Calculated properties

According to SevenNet-0 (machine-learned potential), hexagonal Ti6GaBSb in P-6 has a B_0 of 135 GPa. According to Stillinger-Weber (force field), monoclinic ordered Zn0.25Hg0.75Te in Cm has a B_0 of 45 GPa. According to MACE-MPA-0 (machine-learned potential), cubic SnPb3Ge4 in P-43m has a B_0 of 32 GPa. According to SevenNet-0 (machine-learned potential), trigonal Cd6S4SeTe in P3m1 has a B_0 of 46 GPa. At the rigid-ion Morse (force field) level, argutite (germanium dioxide) shows a B_0 of 281 GPa. Experiment gives it a bulk modulus of 259 GPa (single crystal, ultrasonics). According to WC, cubic lead telluride in Fm-3m (at 4 GPa) has a B_0 of 67 GPa. Experiment gives PbTe (Fm-3m) at ambient pressure a bulk modulus of 41.1 GPa (303 K). According to PET-OMat-S (machine-learned potential), cubic cesium sodium yttrium fluoride in Fm-3m (on the lattice of Cs2NaBiF6) has a B_0 of 24 GPa. At the rigid-ion Morse (force field) level, tetragonal titanium orthosilicate in P-42_1m shows a B_0 of 259 GPa. According to DFT-PBE, rhombohedral Li2TaSbO6 in R-3 has a B_0 of 147 GPa. At the SevenNet-l3i5 (machine-learned potential) level, L12 Fe3Pd shows a B_0 of 143 GPa. At the PET-OMat-S (machine-learned potential) level, Cu2Mn2AsSb in P4mm shows a B_0 of 65 GPa. At the DFT (LDA) level, tetragonal Sn3Si2C in I-4m2 shows a B_0 of 79 GPa. According to SevenNet-l3i5 (machine-learned potential), Ru in Fm-3m has a B_0 of 318 GPa. In the lab, Ru (P63/mmc) shows a bulk modulus of 320.8 GPa (300 K). According to DFT (r2SCAN), trigonal GaB2N2P in P3m1 (on the lattice of AlB2N2P) has a B_0 of 243 GPa. At the DFT-PBE level, rhombohedral ordered Ge0.9Sn0.1 in R3m shows a B_0 of 55 GPa. According to DFT-PBEsol, Li2GeWO6 in P4/m has a B_0 of 171 GPa. At the SevenNet-l3i5 (machine-learned potential) level, Pr2AuO4 in I4/mmm shows a B_0 of 129 GPa. At the PET-OMAD-S (machine-learned potential) level, tetragonal Ba3Ge2 in P4_32_12 shows a B_0 of 30 GPa. According to GFN1-xTB (tight binding), orthorhombic GeSi5 in Imm2 has a B_0 of 82 GPa. According to GFN1-xTB (tight binding), orthorhombic SnSi5 in Imm2 has a B_0 of 84 GPa. At the MACE-MPA-0 (machine-learned potential) level, trigonal ordered Cd0.5Mg0.5S0.75Se0.25 in P3m1 shows a B_0 of 49 GPa. According to GFN1-xTB (tight binding), InGa3AlP5 in R3m has a B_0 of 71 GPa. At the PET-OMat-S (machine-learned potential) level, orthorhombic Mn2Co3Pt3 in Pmm2 shows a B_0 of 88 GPa. According to DFT-PBEsol, orthorhombic thallium chloride in Cmcm has a B_0 of 21 GPa. As measured, TlCl (cubic, Pm-3m) has a bulk modulus of 23.6 GPa (single crystal, 293 K, from single-crystal elastic constants). According to DFT-PBEsol, monoclinic ordered Sc0.875Al0.125N in C2/m has a B_0 of 216 GPa. At the SevenNet-l3i5 (machine-learned potential) level, cubic Laves phase LuAl2 in Fd-3m shows a B_0 of 84 GPa. At the DFT (r2SCAN) level, HfTaB2 in P4/mmm (on the lattice of HfTaC2) shows a B_0 of 315 GPa. According to PET-OMat-S (machine-learned potential), monoclinic PdNi3Ge4 in Pm has a B_0 of 129 GPa. At the SevenNet-l3i5 (machine-learned potential) level, PtAgCu2 in R3m shows a B_0 of 177 GPa. According to SevenNet-0 (machine-learned potential), CuCo2O3 in I4/mmm (remark: not the ground state; doubtful: it relaxed to a cell whose proportions differ from the given one's by over 8%) has a B_0 of 168 GPa. At the optB88-vdW level, cubic ordered Mg2Sn0.5Si0.5O4 in F-43m shows a B_0 of 149 GPa. At the DFT-PBEsol level, CdSe in Fm-3m shows a B_0 of 72 GPa. Experiment gives it a bulk modulus of 74 GPa (6-coordinate, high-pressure phase).